{"compound": "TiSnO4", "space_group": "I-4m2", "system": "(100) surface, 7.7 Å film", "method": "DFT-PBEsol", "computed band gap [eV]": 2.73}
{"compound": "SiCO4", "space_group": "Cc", "system": "(010) surface, 7.8 Å film", "method": "PBE0@PBE", "computed band gap [eV]": 8.53}
{"compound": "In6P3Sb2As(010) slab", "space_group": "Cm, monoclinic", "system": "19.5 Å film", "method": "DFT-PBEsol", "computed band gap [eV]": 0.33}
{"compound": "VNiF(11-20) slab", "space_group": "R3m, rhombohedral", "system": "5.2 Å film", "method": "DFT-PBE", "computed band gap [eV]": 0.00}
{"compound": "graphite (C)", "space_group": "P63/mmc", "system": "sheet, 1 layer", "method": "vdW-DF2", "computed band gap [eV]": 0.00, "lab value": "C (P63/mmc): band gap = 0.0 eV (film, 1 layer, electrical transport in field-effect transistors)"}
{"compound": "GaAl5N6(10-10) slab", "space_group": "P31m, trigonal", "system": "14.1 Å film", "method": "PBE0@PBE", "computed band gap [eV]": 4.87}
{"compound": "SnGe2N4(010) slab", "space_group": "P2_1/m, monoclinic", "system": "8.0 Å film", "method": "DFT-PBEsol", "computed band gap [eV]": 0.26}
{"compound": "LiPO2H2", "space_group": "C2/m, monoclinic", "system": "isolated sheet, 2 layers", "method": "HSE06@PBE", "computed band gap [eV]": 6.78}
{"compound": "LiI (lithium iodide)", "space_group": "Fm-3m, cubic", "system": "(001) surface plane, 8.9 Å film", "method": "HSE06@PBE", "computed band gap [eV]": 5.17, "lab value": "bulk LiI (NaCl structure, Fm-3m): band gap = 6.1 eV"}
{"compound": "AlInGa4P3As3", "space_group": "P1", "method": "DFT-r2SCAN", "computed band gap [eV]": 1.39}
{"compound": "zinc blende gallium monoarsenide(110) slab", "space_group": "F-43m, cubic", "system": "14.1 Å film", "method": "HSE06@PBE", "computed band gap [eV]": 1.34, "lab value": "bulk GaAs (F-43m): band gap = 1.42 eV (300 K, bulk)"}
{"compound": "Rb2PdC2", "space_group": "P-3m1", "system": "(11-20) surface, 5.3 Å film", "method": "HSE06@PBE", "computed band gap [eV]": 1.56, "lab value": "Rb2PdC2 (P-3m1): optical gap = 2.77 eV (at the absorption edge's inflection point, at an unstated temperature, by diffuse reflectance, on a powder)"}
{"compound": "SnS2 (stannic sulfide)", "space_group": "Fd-3m, cubic", "system": "(001) surface plane, 5.3 Å film", "method": "PBE0@PBE", "computed band gap [eV]": 2.83, "lab value": "bulk SnS2 (berndtite, P-3m1): band gap = 2.1 eV"}
{"compound": "delafossite InCuO2", "space_group": "R-3m", "method": "DFT-PBE", "computed band gap [eV]": 0.28}
{"compound": "2H-aluminum monophosphide", "method": "HSE06@PBE", "computed band gap [eV]": 2.68, "lab value": "AlP (F-43m): band gap = 2.43 eV"}
{"compound": "ScInN2", "space_group": "P3m1", "method": "PBE0", "computed band gap [eV]": 3.05}
{"compound": "CoAgCu2(110) slab", "space_group": "P4/mmm, tetragonal", "system": "7.6 Å film", "method": "DFT-PBE", "computed band gap [eV]": 0.00}
{"compound": "paralaurionite (HPbOCl)", "system": "isolated sheet, 2 layers", "method": "rev-vdW-DF2", "computed band gap [eV]": 2.92}
{"compound": "VWO4", "space_group": "Pc, monoclinic", "method": "revPBE", "computed band gap [eV]": 0.00}
{"compound": "In2GaAlN4(11-20) slab", "space_group": "P3m1, trigonal", "system": "5.1 Å film", "method": "PBE0@PBE", "computed band gap [eV]": 2.30}
{"compound": "orthorhombic disilver sulfate", "method": "DFT-PBEsol", "computed band gap [eV]": 1.07, "lab value": "band gap = 3.86 eV (orthorhombic, powder, 300 K, UV-vis-NIR diffuse reflectance)"}
{"compound": "ZrNi", "system": "(001) film, about 8 Å thick, with Pt for the outermost Ni", "method": "DFT-r2SCAN", "computed band gap [eV]": 0.00}
{"compound": "Mg2SnSiP4", "space_group": "I-4", "method": "HSE06@PBE", "computed band gap [eV]": 2.35}
{"compound": "Cs3TaO8", "space_group": "I-42m", "method": "PBE0@PBE", "computed band gap [eV]": 6.62}
{"compound": "Sb3GaSe4Te2", "space_group": "Cm, monoclinic", "method": "DFT (LDA)", "computed band gap [eV]": 0.00}
{"compound": "GaAl4P3As2", "space_group": "R3m", "system": "(11-20) surface, 5.9 Å film", "method": "WC", "computed band gap [eV]": 0.27}
{"compound": "CuAlTe2", "space_group": "I-42d", "method": "DFT-HSE06", "computed band gap [eV]": 2.12, "lab value": "band gap = 2.06 eV"}
{"compound": "CuZn(11-20) slab", "space_group": "R-3m, rhombohedral", "system": "5.3 Å film", "method": "DFT-PBE", "computed band gap [eV]": 0.00, "lab value": "bulk CuZn (Pm-3m): band gap = 0 eV (metallic, no gap)"}
{"compound": "Si9Ge3N16", "space_group": "P1, triclinic", "method": "DFT-PBE", "computed band gap [eV]": 4.18}
{"compound": "AgLiCl2", "space_group": "R-3m, rhombohedral", "method": "HSE06@PBE", "computed band gap [eV]": 4.15}
{"compound": "MgCrO4", "space_group": "I41/amd", "system": "(110) surface, 7.0 Å film", "method": "DFT-r2SCAN", "remark": "doubtful", "computed band gap [eV]": 1.98}
{"compound": "CsNaH2O2", "space_group": "Pm, monoclinic", "method": "HSE06@PBE", "computed band gap [eV]": 4.18}